{"formula": "titanite-type CaGe2O5", "sg": "C2/c", "case": "Si substituting for Ge (6-fold site), 1 in 8", "xc": "HSE06", "remark": "doubtful: it includes the strain energy of another functional's geometry", "substitution energy [eV]": -2.83}
{"formula": "YRuSn2", "sg": "Cmcm", "case": "(001) surface, 14.7 Å film", "xc": "MS0", "density of states within about 0.2 eV of the Fermi level [states/eV per atom]": 0.502}
{"formula": "CsMgBr₃ (cesium magnesium tribromide)", "sg": "P6₃/mmc", "case": "neutral v_Mg defect, 30-atom cell, from the pure elements", "xc": "r2SCAN+D3(BJ)", "remark": "doubtful: it includes the strain energy of another functional's geometry", "formation energy [eV]": 7.18}
{"formula": "RbTiSe₂", "case": "(001) thin film, about 8 Å thick (on the ordered crystal's own axes)", "xc": "PBEsol", "lattice constant a [Å]": 7.509, "lattice constant b [Å]": 12.12, "mean distance to the nearest neighbour [Å]": 2.645, "height between the outermost atoms [Å]": 6.732}
{"formula": "NbNi₃", "sg": "P6₃/mmc", "xc": "TASK", "density of states within about 0.2 eV of the Fermi level [states/eV per atom]": 0.508}
{"formula": "Hf4S5Se3", "sg": "P3m1", "case": "Sc substituting for Hf (site 2 of 4), 1 in 12", "xc": "LDA", "calculated gap between filled and empty levels [eV]": 0.000}
{"formula": "NiAu2Ag3Pd6In3", "sg": "Cm", "xc": "MACE-MPA-0 (machine-learned potential)", "shear modulus (Hill average) [GPa]": 23.22, "Young's modulus (Hill average) [GPa]": 64.61, "highest zone-centre vibration of the computed cell [cm⁻¹]": 180.1, "energy of mixing from AuAgPd2In and NiAgPd2In in the R3m structure [meV/atom]": 6.882, "Poisson's ratio (Hill average)": 0.392, "longitudinal speed of sound in a polycrystal [km/s]": 3.414}
{"formula": "LaPt₂Zn₄", "sg": "P4₂/mnm", "case": "(001) face, 10.5 Å film", "xc": "WC", "work function [eV]": 3.67}
{"formula": "Ca₂PbSnO₆", "sg": "P2₁/c", "case": "(010) face, 11.6 Å film", "xc": "HSE06", "mean distance to the nearest neighbour [Å]": 2.090, "distance between the film's outermost nuclei [Å]": 10.79, "shortest distance between two atoms [Å]": 1.947}
{"formula": "Hf₂ZnC", "sg": "P6₃/mmc", "case": "(101̄0) face, 11.2 Å film", "xc": "r2SCAN", "surface energy [J/m²]": 2.19}
{"formula": "KCl₃ (potassium trichloride)", "sg": "P1̄", "case": "(001) face, 15.2 Å film", "xc": "PBEsol", "ionization energy [eV]": 7.09}
{"formula": "LaRhCuZn", "sg": "R3m", "case": "(112̄0) face, 6.4 Å film", "xc": "r2SCAN", "mean distance to the nearest neighbour [Å]": 2.502, "distance between the film's outermost nuclei [Å]": 4.485, "shortest distance between two atoms [Å]": 2.452}
{"formula": "PdZn₇", "sg": "Fm3̄m", "case": "Li_Pd defect, 1 in 4", "xc": "MS1", "density of states within about 0.4 eV of the Fermi level [states/eV per atom]": 0.276}
{"formula": "Cs₂SrMgBi₂", "sg": "P4̄m2", "case": "neutral Cs_Sr defect, 24-atom cell", "xc": "HSE06", "calculated widest gap near the Fermi level [eV]": 0.395, "calculated gap between filled and empty levels [eV]": 0.000, "net spin moment of the cell [μB]": 1, "largest spin moment on one atom [μB]": 0.152}
{"formula": "SrMnCr₂O₈", "sg": "P3̄", "xc": "PBEsol+SOC", "remark": "not the ground state", "largest spin moment on one atom [μB]": 4.119, "largest orbital moment on one atom, in size [μB]": 0.003}
{"formula": "CdZn₄SeTe₄", "sg": "Cm", "case": "Hg_Cd defect, 1 in 5", "xc": "MACE-MPA-0 (machine-learned potential)", "substitution energy [eV]": 0.75}
{"formula": "cubic potassium tantalum oxide", "case": "As_Ta defect, 12.5% As", "xc": "r2SCAN", "onset of strong absorption (10 per μm) [eV]": 3.541, "reflectance at 589 nm [%]": 15.88, "refractive index at 589 nm": 2.325, "extinction coefficient at 589 nm": 0.000, "refractive index at 193 nm": 1.700, "extinction coefficient at 193 nm": 1.220}
{"formula": "Sr₂NH (strontium nitride hydride)", "sg": "R3̄m", "case": "(101̄0) face, 5.4 Å film", "xc": "PBEsol", "remark": "doubtful: the gap is so narrow that the bands may be crossed or inverted", "calculated smallest direct gap [eV]": 0.369}
{"formula": "Ba₅Ca", "sg": "P4/mmm", "xc": "HISS", "density of states within about 0.4 eV of the Fermi level [states/eV per atom]": 1.205}
{"formula": "Ba₃Y₄O₉", "sg": "R3", "xc": "DD-r2SCANH", "calculated widest gap near the Fermi level [eV]": 5.822, "calculated gap between filled and empty levels [eV]": 5.822, "measured": "band gap = 5.59 eV (powder, diffuse reflectance)"}
{"formula": "Zr2ZnIn", "sg": "I4/mmm", "case": "(100) surface, 6.5 Å film", "xc": "r2SCAN", "work function [eV]": 3.75}
{"formula": "Cu₃Sn", "sg": "Pm3̄m", "case": "(311) face, 10.3 Å film", "xc": "r2SCAN+SOC", "calculated band gap [eV]": 0.00, "measured": "bulk Cu3Sn (Cmcm): band gap = 0 eV (metallic, no gap)"}
{"formula": "YB₄ (yttrium tetraboride)", "sg": "P4/mbm", "case": "(101) face, 6.9 Å film", "xc": "SevenNet-l3i5 (machine-learned potential)", "surface energy [J/m²]": 1.98}
{"formula": "2H-copper(I) aluminate", "xc": "PBEsol+DMFT", "largest lasting moment of a d shell in the paramagnet [μB]": 0.005, "largest instantaneous moment of a d shell [μB]": 0.365}
{"formula": "ErSF", "sg": "P4/nmm", "case": "(100) surface, 3.7 Å film", "xc": "r2SCAN", "remark": "not the ground state", "magnetic moment [μB per atom]": 1.00}
{"formula": "Sc2TeSeCl2", "sg": "C2/c", "xc": "HSE06+D3", "mean distance from Se to its 4 nearest neighbours [Å]": 2.707, "mean distance from Te to its 4 nearest neighbours [Å]": 2.892}
{"formula": "YPdGa₂Al₄", "sg": "P4/mmm", "case": "neutral v_Pd defect, 32-atom cell", "xc": "HSE12s", "density of states within about 0.4 eV of the Fermi level [states/eV per atom]": 0.204}
{"formula": "TaVO₅", "sg": "Pmc2₁", "xc": "HSE06", "calculated widest gap near the Fermi level [eV]": 2.926, "calculated gap between filled and empty levels [eV]": 2.926}
{"formula": "SrYGa₄", "sg": "I4̄m2", "case": "(100) face, 8.4 Å film", "xc": "r2SCAN+SOC", "density of states within about 0.2 eV of the Fermi level [states/eV per atom]": 0.507}
{"formula": "Al₂Si₂TeSe", "sg": "P2/m", "xc": "HSE06", "remark": "doubtful: it includes the strain energy of another functional's geometry", "energy of mixing from AlSiTe and AlSiSe in the R-3m structure [meV/atom]": 0.102}
{"formula": "Hg₂Zn₂SeTe₃", "sg": "P3m1", "case": "(112̄0) face, 8.7 Å film", "xc": "WC", "electron affinity [eV]": 4.13}
{"formula": "Nb₂CN", "sg": "P6̄m2", "case": "(112̄0) face, 4.5 Å film", "xc": "HSE06", "remark": "doubtful: it includes the strain energy of another functional's geometry", "surface energy [J/m²]": 3.07}